trirutile nickel tantalate was studied in PBEsol, where its net magnetic moment μ equals 0.22 μB/atom. Measurements on unstrained CoPt (tetragonal, P4/mmm) find a saturation moment per atom of 1.18 μB (low temperature). CoPt (Pm-3m) (on the lattice of CoTi) was studied in SCAN, where its net magnetic moment μ equals 1.19 μB/atom. Within r²SCAN, rubidium nickel rhodium fluoride (RbNiRhF6) (Imma) is found to have a net magnetic moment μ of 0.00 μB/atom. VFe2Be intermetallic (Fm-3m) (same cell size and shape as VFe2Al) was studied in PBE, where its net magnetic moment μ equals 0.23 μB/atom. barium hafnium chromium oxide (BaHfCr2O7) (Imma) was studied in PBEsol, where its net magnetic moment μ equals 0.36 μB/atom. Within PBE+U, Cs2Cr2P2O7 (Imm2) is found to have a net magnetic moment μ of 0.46 μB/atom. Within PBEsol, Fe2AsBr (P-6m2) is found to have a net magnetic moment μ of 1.00 μB/atom. Within r²SCAN, Fe2GeO4 (Fd-3m) (on the lattice of Co2GeO4) is found to have a net magnetic moment μ of 1.14 μB/atom. Within LDA, Heusler Co2FeIn (Fm-3m) is found to have a net magnetic moment μ of 1.31 μB/atom. rutile-type cobaltous fluoride was studied in PBE+U, where its net magnetic moment μ equals 0.00 μB/atom. lead nickel manganese oxide (PbNi3Mn4O12) (R-3) was studied in PBE+U, where its net magnetic moment μ equals 0.91 μB/atom. Within PBE, LiFeS2O8 (C2/m) (at 4 gigapascals) is found to have a net magnetic moment μ of 0.42 μB/atom. CoRh intermetallic (C2/m) (same cell size and shape as RuRh) was studied in PBEsol, where its net magnetic moment μ equals 1.24 μB/atom. ScVZn2 intermetallic (P4/mmm) (in the ferromagnetic phase) was studied in PBEsol, where its net magnetic moment μ equals 0.39 μB/atom. Measurements on Ni0.5Pt0.5 (alloy, Fm-3m) find a saturation moment per atom of 0.22 μB (average moment per atom). L10 NiPt (P4/mmm) was studied in PBEsol, where its net magnetic moment μ equals 0.50 μB/atom. FeRhPdAl intermetallic (Pmmm) was studied in r²SCAN (remark: not the ground state), where its net magnetic moment μ equals 0.91 μB/atom. Within PBE+U, vanadium rhodium oxide (V2RhO5) (Cmcm) is found to have a net magnetic moment μ of 0.41 μB/atom. Within PBE+U, cesium iron nickel fluoride (Cs4Fe3NiF12) (Im-3m) is found to have a net magnetic moment μ of 0.50 μB/atom. Within MS2, vanadium(IV) oxide (VO2) (I4/mmm) is found to have a net magnetic moment μ of 0.33 μB/atom. Within PBEsol, RhNi2Cu intermetallic (Cmmm) (remark: doubtful) is found to have a net magnetic moment μ of 0.12 μB/atom. Within PBE, lanthanum nickel manganese sulfide (La2NiMnS6) (Fm-3m) (at 2.5 gigapascals) is found to have a net magnetic moment μ of 0.34 μB/atom. Within PBE, Fe2CoNi (P4/mmm) (+0.5% uniaxial strain along [001]) is found to have a net magnetic moment μ of 1.91 μB/atom. Within r²SCAN, SmO (Fm-3m) is found to have a net magnetic moment μ of 2.91 μB/atom. Fe3Co2Ni7 intermetallic (Amm2) (uniaxial strain ε = +2% along [001]) was studied in LDA, where its net magnetic moment μ equals 1.28 μB/atom.